| compound | space group | case | method | computed band gap [eV] | experimental value |
|---|---|---|---|---|---|
| PbZn3SSe3 | Pmm2 | on the lattice of PbCd3SSe3 | hybrid DFT (HSE06) | 1.40 | - |
| Si3Ge2Sn | P3m1 | - | HISS | 0.54 | - |
| GaHf2Ti | P4/mmm | keeping the TiNb2Ga lattice | r2SCAN-L | 0.00 | - |
| Pd2LaSr | P4/mmm | - | hybrid DFT (HSE06) | 0.00 | - |
| Cd3Mg2S4Se | Imm2 | (001) biaxial strain, ε = +0.75% | hybrid DFT (HSE06) | 2.66 | - |
| NiHfSc | P4/nmm | - | DFT (LDA) | 0.00 | - |
| monoclinic ZrO2 | P21/c | - | HSE12 | 5.71 | band gap = 5.5 eV |
| AlSb | F-43m | - | HSEsol | 1.70 | band gap = 1.6 eV (zincblende, 0 K) |